{"formula": "AgCr3O8", "sg": "C2/m", "xc": "r2SCAN+rVV10", "largest site-resolved magnetic moment [Bohr magnetons]": 2.24, "magnetisation μ0M [T]": 0.00, "lowest energy among non-FM spin configurations, referenced to FM [meV per magnetic atom]": -9}
{"formula": "Sc5O2", "sg": "C2/c", "xc": "r2SCAN", "atomic volume [Å³ per atom]": 16.7}
{"formula": "scandium digermanide", "sg": "Cmcm", "xc": "PBEsol", "shear modulus G [GPa]": 64, "elastic modulus [GPa]": 155}
{"formula": "Cs12Pb11SiBr24Cl12", "sg": "P1", "xc": "r2SCAN", "magnetization M [μB per atom]": 0.00}
{"formula": "LaNi3CuZn", "sg": "P2/m", "xc": "r2SCAN", "shear modulus G [GPa]": 53, "elastic modulus [GPa]": 138}
{"formula": "monoclinic Sr2CaWO6", "xc": "r2SCAN", "clamped-ion permittivity ε∞ computed with the r2SCAN functional": 3.98}
{"formula": "lanthanum oxysulfate", "sg": "C2/c", "experimental value": "band gap 5.3 eV (monoclinic), density 5.58 g/cm³ (X-ray density)", "xc": "HSE06", "calculated min. direct gap [eV]": 7.01, "calculated electronic band gap Eg with SOC included [eV]": 6.88, "calculated density [g/cm3]": 5.44, "energy above the lowest-energy combination of other phases [meV atom⁻¹]": -100}
{"formula": "La17YBi6O36", "sg": "P1", "xc": "r2SCAN with spin-orbit coupling", "r2SCAN Rashba fraction of the CBM spin texture [%]": 0.00, "ΔE_valley (VBM, r2SCAN) [meV]": 0.000}
{"formula": "silver thiophosphate", "sg": "Pmn21", "experimental value": "optical gap 2.43 eV (at room temperature, by diffuse reflectance), band gap 2.43 eV (powder, diffuse reflectance)", "xc": "HSE06", "calculated min. direct gap [eV]": 2.34, "calculated electronic band gap Eg with SOC included [eV]": 2.31}
{"formula": "rock-salt zirconium nitride", "experimental value": "shear modulus 159 GPa (NaCl type), Young's modulus 510 GPa (fcc)", "xc": "r2SCAN", "shear modulus G [GPa]": 157, "elastic modulus [GPa]": 392}
{"formula": "Pt11HfS24", "sg": "R-3", "xc": "rev-vdW-DF2", "calculated density [g/cm3]": 7.50, "energy above the lowest-energy combination of other phases [meV atom⁻¹]": 24}
{"formula": "ZrW31", "sg": "Fm-3m", "xc": "r2SCAN", "formation energy per atom [eV atom⁻¹]": 0.01}